Calculated properties

[v2-sregTM] VZn2Al in C2/m: electronic density of states near the Fermi level (within about 0.4 eV) = 0.368 states/eV per atom
[DD-PBE0] orthorhombic cadmium metatantalate in Imm2, No. 44, lattice parameters set to ZnTa2O6 values: calculated direct gap E_g,dir = 4.787 eV
[r2SCAN] rhombohedral Au5Sn in R32, No. 155, -0.75% strain applied along the [0001] axis: electronic density of states near the Fermi level (within about 0.2 eV) = 0.272 states/eV per atom
[PET-OMAD-S (machine-learned potential)] trigonal Ga2InN6Sc3 in P3m1, No. 156: lowest optical phonon frequency at Γ (imaginary shown as negative) = 43.06 cm⁻¹
[HSE06] monoclinic O5Sb2Sr2 in C2/m, No. 12: E_f = -1.88 eV per atom
[SevenNet-l3i5 (machine-learned potential)] CsK3Au2BiSb in Pm (remark: doubtful: it relaxed to a cell whose proportions differ from the given one's by over 8%): arithmetic mean of the Voigt and Reuss shear moduli = 3.67 GPa, Young's modulus (Voigt–Reuss–Hill average) = 10.07 GPa, ω_max(Γ) of the simulation cell = 180.9 cm⁻¹, excess enthalpy over a mechanical mixture of Pm CsK3Au2Sb2 and Pm CsK3Au2Bi2 = 0.778 meV atom⁻¹, isotropic Poisson ratio (VRH) = 0.374, longitudinal acoustic velocity (polycrystalline average) = 1.865 km/s
[PET-OMat-S (machine-learned potential)] cubic ordered Hf0.5Zr0.5Ta2 in F-43m, No. 216: E_f = 0.07 eV per atom
[r2SCAN] SiC in P3m1: lowest optical phonon frequency at Γ (imaginary shown as negative) = 171.9 cm⁻¹
[r2SCAN] In4GaN2Sb3 in R3m: E_f = 0.14 eV per atom
[vdW-DF3-opt1] trigonal ReS3SeW in P3m1, No. 156: electronic density of states near the Fermi level (within about 0.2 eV) = 0.425 states/eV per atom
[HSEsol] SrRuTeO6 in P312, -2.4% uniaxial strain along [0001]: calculated band gap = 1.78 eV
[LDA] tetragonal NbTa2W2 in I4mm, No. 107: electronic density of states near the Fermi level (within about 0.2 eV) = 0.858 states/eV per atom
[SevenNet-0 (machine-learned potential)] FeNiSi8 in Cmmm: E_f = -0.20 eV per atom
[rSCAN] CuInSe2 in P-4m2, -1.5% biaxial strain in the (001) plane: calculated band gap = 0.00 eV; vs observed: unstrained CuInSe2 (chalcopyrite, I-42d): band gap = 1.05 eV
[r2SCAN] orthorhombic ordered GaP0.6As0.4 in Imm2, No. 44: E_f = -0.49 eV per atom
[MACE-MPA-0 (machine-learned potential)] cubic MgMn4Sn in F-43m, No. 216: lowest optical phonon frequency at Γ (imaginary shown as negative) = 17.72 cm⁻¹
[PET-OMat-S (machine-learned potential)] Ag2ZnGeS4 in I-42m: cell volume per atom = 22.0 A^3/atom
[optB86b-vdW] HgI in Cmme: electronic density of states near the Fermi level (within about 0.2 eV) = 0.844 states/eV per atom, average band velocity magnitude at E_F = 3.221 10⁵ m/s
[PBEsol] orthorhombic CuNb in Pmmn, No. 59 (remark: without LO-TO splitting): highest Γ-point phonon frequency = 231 cm⁻¹
[SOGGA11] tetragonal ordered WNbGe0.5Si3.5 in P4mm, No. 99: electronic density of states near the Fermi level (within about 0.4 eV) = 0.266 states/eV per atom
[r²SCAN+D3(BJ)] triclinic Br6PdSe2 in P-1, No. 2: cell volume per atom = 30.7 A^3/atom
[PET-OMAD-S (machine-learned potential)] TiO2(B) in C2/m, +1.5% uniaxial strain along [001]: cell volume per atom = 11.9 A^3/atom; vs observed: unstrained TiO2 (P42/mnm): volume = 10.41 Å³/atom (diffraction)
[PET-OMat-S (machine-learned potential)] rhombohedral As4Ga7N3 in R3, No. 146: bulk modulus K = 88 GPa
[PBEsol] orthorhombic MgPb2Sn2Te5 in Imm2, No. 44 (remark: without LO-TO splitting): highest Γ-point phonon frequency = 184 cm⁻¹